DFT results

Within r2SCAN linear response, Sr₃Fe₂O₅I₂ (I4/mmm) (transition: Néel) is found to have a paramagnetic Curie temperature θ_p from linear-response theory of -1185 K, a linear-response magnon bandwidth W of 125 meV and a magnon velocity from linear response of 44.3 km/s.
TlBiTe₂ (R-3m) was studied in HSE, where its formation enthalpy equals -0.34 eV/atom.
CuAlTeS (Pnma) was studied in GGA-PBE, where its cell volume per atom equals 26.1 Å3/atom.
Within r²SCAN, LiIrF₆ (R-3) is found to have a cell volume per atom of 12.3 Å3/atom. Experiment gives it a volume of 12.60 Å³/atom (diffraction).
Within r²SCAN, ScNb₄B₆ (Cmmm) is found to have a cell volume per atom of 11.0 Å3/atom.
CaBeZnAs2 (P3m1) was studied in r2SCAN+rVV10, where its magnetic moment per atom equals 0.00 μ_B/atom.
Within r2SCAN+rVV10, 3R-AgRhO₂ is found to have a magnetic moment per atom of 0.00 μ_B/atom.
CoPSe (Pca2₁) was studied in r2SCAN+rVV10, where its cell volume per atom equals 14.4 Å3/atom.
RbTaO₃ (Amm2) was studied in GGA-PBEsol, where its cell volume per atom equals 13.1 Å3/atom. When RbTaO3 (C2/m) is measured, the volume is 16.53 Å³/atom (diffraction).
Nb₃AlC₂ (P6₃/mmc) was studied in r²SCAN, where its density equals 6.79 g/cm3, its energy above the lowest-energy combination of other phases equals -1 meV atom⁻¹, its E_coh per atom equals 6.99 eV/atom and its total DOS at the Fermi energy equals 0.24 per eV per atom.
Within r²SCAN, ThIr₂P₂ (P3₁21) is found to have a density of 12.15 g/cm3, an E_coh per atom of 6.40 eV/atom and a total DOS at the Fermi energy of 0.419 per eV per atom.
Within r2SCAN+rVV10, RbLiTeO4 (P21/m) is found to have a formation enthalpy of -1.62 eV/atom.
Within HSE, K₃Ni₂F₈ (Pmma) is found to have a formation enthalpy of -2.58 eV/atom.
Within r2SCAN+rVV10, KBa₄Bi₃O (I4/mcm) is found to have a cell volume per atom of 37.5 Å3/atom. In the lab, it shows a volume of 37.22 Å³/atom (293 K, diffraction).
Within r²SCAN, CaMgZnAs₂ (P2/m) is found to have a magnetic moment per atom of 0.00 μ_B/atom.
Within a test of r2SCAN+U's magnetic order (no splitting calculated), AgFe2F3 (C2) is found to have a HSE06-calculated average altermagnetic (AM) splitting of opposite-spin bands of 0.000 eV.